DFT results

tetragonal AsB2P in P-4m2; r2SCAN meta-GGA; V/N: 12.6 Å³/atom
Ti2Ni3Si4 in P-3m1; r2SCAN meta-GGA; mean density of states in a window of roughly ±0.2 eV centred on EF: 0.397 states/eV per atom
vanadium aluminum carbide MAX phase in P63/mmc, -2.4% biaxial strain parallel to (11-20); r2SCAN meta-GGA; V/N: 11.4 Å³/atom
monoclinic Ag4CoCu3 in Pm; PET-OMat-S (machine-learned potential); polycrystalline shear modulus in the Voigt-Reuss-Hill approximation: 29.94 GPa; Young's modulus (Voigt–Reuss–Hill average): 82.30 GPa; polycrystalline Poisson's ratio ν (Hill average): 0.374; longitudinal wave velocity of the polycrystalline aggregate: 3.949 km s⁻¹; polycrystalline transverse sound velocity: 1.771 km s⁻¹; ΘD (elastic): 242.2 K
hexagonal Co6GeNi in P-6m2, (0001) biaxial strain, ε∥ = +1.5%, ε⊥ = 0; DFT (PBEsol); calculated bandgap: 0.00 eV
GaB2As3 in P63mc; PET-OMat-S (machine-learned potential); V/N: 16.9 Å³/atom
Zr4Rh4SbAs3 in P-43m, -2.25% uniaxial strain along [001], other dimensions held; HSE06 hybrid DFT; calculated Eg^dir: 1.709 eV; directionally averaged hole effective mass (harmonic mean): 0.338 m_0; ΔE vs. the undeformed cell: 7.870 meV/atom; uniaxial tensile stress (negative in compression): -5.823 GPa
trigonal C2Se2Ti3Zr in P3m1; r2SCAN meta-GGA; crystal density: 6.081 g/cm3; ⟨dNN⟩: 2.319 Å; unit-cell edge length a: 3.326 Å; c: 11.88 Å; ⟨d⟩ from the Zr site to its 3 NNs: 2.302 Å
hexagonal GeNiTi in P-6m2, in the unit cell of TiIrGe; r2SCAN meta-GGA; mean density of states in a window of roughly ±0.2 eV centred on EF: 0.600 states/eV per atom; avg. Fermi velocity vF: 2.740 10⁵ m/s; spin polarization around the Fermi energy: -13.40 %; polycrystalline shear modulus in the Voigt-Reuss-Hill approximation: 59.99 GPa; Young's modulus (Voigt–Reuss–Hill average): 151.4 GPa; elastic tensor component C11: 192.5 GPa
tetragonal Ba2HgNPt in P4/mmm; DFT (PBEsol); V/N: 25.5 Å³/atom
tetragonal SrS3 (strontium trisulfide) in P-421m; AM05; elastic tensor component C13: 21.03 GPa; elastic tensor component C33: 78.91 GPa; elastic tensor component C44: 30.28 GPa; polycrystalline Poisson's ratio ν (Hill average): 0.226; longitudinal wave velocity of the polycrystalline aggregate: 4.946 km s⁻¹; polycrystalline transverse sound velocity: 2.942 km s⁻¹
rhombohedral Se3SnTeZn3 in R3m; SOGGA (remark: doubtful: it includes the strain energy of another functional's geometry); formation energy per atom: -0.38 eV atom⁻¹
triclinic As6CdPb4Sb2Zn3 in P1, in the unit cell of Zn3CdSn4As6Sb2; r2SCAN meta-GGA; ⟨dNN⟩: 2.523 Å; ⟨d⟩ from the Pb site to its 4 NNs: 2.735 Å
rutile vanadium dioxide; DFT-LDA; mean density of states in a window of roughly ±0.2 eV centred on EF: 0.568 states/eV per atom; spin polarization around the Fermi energy: 73.22 %; max. atomic spin moment ms: 0.948 μ_B
orthorhombic B6Nb4V in Cmmm; DFT (PBEsol); V/N: 10.3 Å³/atom
VCo3 in P63/mmc; r2SCAN meta-GGA; V/N: 10.5 Å³/atom [measured: VCo3 (P6/mmm): volume 11.21 Å³/atom (diffraction)]
rhombohedral Kr (krypton) in R-3m, 8 GPa; rVV10; calculated Eg^dir: 7.385 eV [measured: Kr (solid, Fm-3m) at ambient pressure: band gap 11.7 eV (from Wannier series limit, n=2 and 3 lines, optical exciton series)]
trigonal CoCuIrRh in P3m1, ++−− spin pattern; DFT-LDA; calculated bandgap: 0.00 eV
monoclinic Pb2Se3 in C2/c; sX-LDA; calculated Eg^dir: 0.736 eV
trigonal CoMo2Ru7 in P3m1; DFT-LDA (remark: doubtful: it includes the strain energy of another functional's geometry); formation energy per atom: 0.08 eV atom⁻¹
orthorhombic Ga2InLaPd in Imm2; r2SCAN meta-GGA; V/N: 21.6 Å³/atom
pyrochlore indium disilicate; DFT (PBEsol); V/N: 9.6 Å³/atom [measured: In2Si2O7 (C2/m): volume 11.89 Å³/atom (300 K, diffraction)]
triclinic CGeSi6Sn4 in P1; r2SCAN meta-GGA; unit-cell edge length a: 5.633 Å; length of lattice vector b: 6.892 Å; c: 8.019 Å; crystal density: 4.481 g/cm3; ⟨dNN⟩: 2.280 Å; minimum first-shell coordination distance d_min of Si: 1.968 Å
tetragonal ClH4InNa2O4 in P4/nmm; DFT (PBEsol); ε(0): 9.0
triclinic Al11Cr4 in P-1, 4 GPa; DFT (PBEsol) (remark: doubtful: the cells may differ in a second way, such as a distortion that only some of them made, so their differences needn't come from the stated change); net magnetic moment μ: 0.00 Bohr magnetons per atom
TaMoC2 in P-6m2; r2SCAN meta-GGA; calculated bandgap: 0.00 eV
monoclinic Cu2HgPbSe2Te2 in C2, -1% [001] uniaxial strain; r2SCAN meta-GGA; first-shell Te bond distance (max.): 2.917 Å; avg. transverse strain εT: 0.410 %
monoclinic AlCu2Se4Tl in C2; r2SCAN meta-GGA; V/N: 23.6 Å³/atom
tetragonal BiClMg4Se2 in I4/mmm; HSE06 hybrid DFT; calculated Eg^dir: 2.138 eV
monoclinic HfPtS3Se3Zr in Cm; PET-OMAD-S+D3(BJ) (machine-learned potential); V/N: 20.0 Å³/atom
HfS2Te2Zr, 2D sheet; r2SCAN+rVV10 (remark: doubtful); vacuum work function: 5.08 eV
rhombohedral CaGe2P2 in R-3m, +1.6% biaxial strain parallel to (0001); PET-MAD-S 1.6 (machine-learned potential); ΔE vs. the undeformed cell: 4.095 meV/atom; mean in-plane normal stress in the tension-positive convention: 1.917 GPa